Cr3S4-type Co₃Se₄ / DFT-PBEsol / lattice constant a 11.53 Å / lattice constant b 3.518 Å / lattice constant c 6.051 Å / density 7.643 g/cm³ / mean distance to the nearest neighbour 2.344 Å / β of the conventional cell 119.3 °; vs measured: a = 12.1, b = 3.57, c = 6.18 Å (powder, diffraction, on the paper's own axes); Co3Se4 (bornhardtite, Fd-3m): density = 6.166 g/cm³ (calculated from X-ray cell)
tetragonal ordered Al₀.₇₅In₀.₂₅N (space group No. 139), ε = +2.4% along [001], all other strain components zero / HSE06@PBE / calculated smallest direct gap 4.542 eV
tetragonal Hf₄TaC₅ (space group No. 139) / DFT-PBEsol / density 13.27 g/cm³ / mean distance to the nearest neighbour 2.260 Å / lattice constant a 3.236 Å / lattice constant c 22.83 Å / mean distance from the Hf site to its 6 nearest neighbours 2.292 Å
RhCo3 (space group Cmmm) / DFT-PBE / net magnetic moment 1.46 μB/atom